DFT results

## 4H-ZnS in P63mc, -0.8% biaxial strain in the (0001) plane
Stillinger-Weber (force field) results
cell volume per atom: 19.6 Å³/atom
expt.: unstrained ZnS (4-layer polytype, P63mc): volume = 19.81 Å³/atom (diffraction)

## theta-TaN in P-6m2, -1% biaxial strain in the (0001) plane
MACE-MPA-0 (machine-learned potential) results
cell volume per atom: 10.7 Å³/atom
expt.: unstrained TaN (P-6m2): volume = 10.78 Å³/atom (diffraction)

## WSTe in P63mc
PBE+D3(BJ) results
cell volume per atom: 20.3 Å³/atom

## MgAg5P in P4/mmm, No. 123
PBEsol results
cell volume per atom: 17.4 Å³/atom

## IrMoO5 in Amm2, No. 38, biaxial ε∥ = -1.2%, (001) plane
r²SCAN results
cell volume per atom: 12.8 Å³/atom

## PbCaSb4O12 in P-31m, No. 162
PBEsol results
cell volume per atom: 14.0 Å³/atom

## O3-LiTiS2
PET-OMat-S (machine-learned potential) results
cell volume per atom: 16.1 Å³/atom
expt.: LiTiS2 (P-3m1): volume = 16.03 Å³/atom (diffraction)

## KCaF3 in Pm-3m, No. 221
r²SCAN results
cell volume per atom: 17.3 Å³/atom

## AlTaO4 in Cmmm, No. 65, biaxial ε∥ = -1%, (100) plane
PBEsol results
cell volume per atom: 10.2 Å³/atom
expt.: unstrained AlTaO4 (C2/m): volume = 11.73 Å³/atom (diffraction)

## NbWCSi in P4/mmm, No. 123
PBE results
cell volume per atom: 13.7 Å³/atom

## Sr2HfRuO6 in P4/mmm, No. 123
PBE results
cell volume per atom: 13.3 Å³/atom

## Pb2ZrTiO6 in Amm2, No. 38
PBEsol results
cell volume per atom: 13.5 Å³/atom

## CuInSn2P4 in I-4, No. 82, uniaxial [001] strain of +1.2%
PBEsol results
cell volume per atom: 23.2 Å³/atom

## akimotoite (MgSiO3) in R-3
PBE results
cell volume per atom: 9.1 Å³/atom
expt.: volume = 8.75 Å³/atom (diffraction)

## Ga3Al3P5As in P3m1, +0.5% biaxial strain in the (0001) plane
PET-OMat-S+D3(BJ) (machine-learned potential) results
cell volume per atom: 20.8 Å³/atom

## BaSrCrO3 in Imm2, No. 44
PBEsol results
remark: not the ground state
cell volume per atom: 15.8 Å³/atom

## HfVMnOs in F-43m, No. 216
PBE results
cell volume per atom: 14.7 Å³/atom

## Hg2MoO4 in I4/mmm, No. 139
PBE results
cell volume per atom: 15.3 Å³/atom

## TaRu3 in Pm-3m, No. 221
LDA results
cell volume per atom: 14.0 Å³/atom

## Co2Cu3Al5 in P4/mmm, No. 123
PBE results
cell volume per atom: 12.7 Å³/atom

## MgSiN2 in R3m, No. 160, biaxial ε∥ = +3%, (0001) plane
PET-OMat-S+D3(BJ) (machine-learned potential) results
cell volume per atom: 11.3 Å³/atom

## Ni4SiGe3 in Pmn21, No. 31
r²SCAN results
cell volume per atom: 12.9 Å³/atom

## Fe4InAlB4 in Cmmm, No. 65
r²SCAN results
remark: not the ground state
cell volume per atom: 9.7 Å³/atom

## Pr2Mn3Ge2 in Pmma, No. 51
PBE results
cell volume per atom: 19.9 Å³/atom

## SnGe4SSe4 in C2/m
PET-OMAD-S (machine-learned potential) results
cell volume per atom: 21.9 Å³/atom

## Ti4C3 in R-3m
PET-OMAD-S (machine-learned potential) results
cell volume per atom: 12.5 Å³/atom

## InGaAlSb3 in P1, No. 1, ordered, space group Imm2
PET-OMAD-S (machine-learned potential) results
cell volume per atom: 30.7 Å³/atom

## SbVSe4 in P-6m2, No. 187, uniaxial [11-20] strain of +1%
PBE+D3(BJ) results
cell volume per atom: 22.4 Å³/atom

## GaB4P5 in Cm, No. 8
PBEsol results
cell volume per atom: 13.0 Å³/atom

## fcc Pd
revPBE results
cell volume per atom: 15.6 Å³/atom
expt.: volume = 14.75 Å³/atom (diffraction)

## Mo2V2S7Se in Pm, No. 6
PBE+D3(BJ) results
cell volume per atom: 17.1 Å³/atom

## B2 ScCd in Pm-3m, No. 221
PBEsol results
cell volume per atom: 21.2 Å³/atom